DFT results

formula, symmetry, observed, functional, cell volume per atom [A^3/atom]
trigonal PbSnGeTe3, "P3m1, #156", -, r2SCAN+rVV10, 30.8
rhombohedral YInO3, "R-3, #148", YInO3 (P63cm): volume = 13.86 Å³/atom (diffraction), HSE06+D3, 13.3
tetragonal ScZrNb4Cu3, "P4/nmm, #129", -, r²SCAN, 17.0
orthorhombic Li3Mn5Ni5Ge5, "Pmmn, #59", -, r²SCAN, 13.4
AlHf2TaO8, I-42m, -, GGA-PBEsol, 10.3
trigonal Nb2V4O9, "P-3c1, #165", -, r2SCANh, 10.9
K2NaAsSeS3, Cm, -, r²SCAN, 26.8
tetragonal VO(SO4), "P4, #75", "VO(SO4) (Pnma): volume = 11.70 Å³/atom (292 K, diffraction)", r2SCAN+U, 11.2
trigonal PbBi3, "P-3m1, #164", -, r2SCAN+rVV10, 34.7
trigonal Ge4Te5, "P-3m1, #164", -, r²SCAN, 29.1
tetragonal YW4C4, "I4/m, #87", -, r²SCAN, 12.5
monoclinic Ba2LaAuO6, "C2/m, #12", -, r²SCAN, 15.9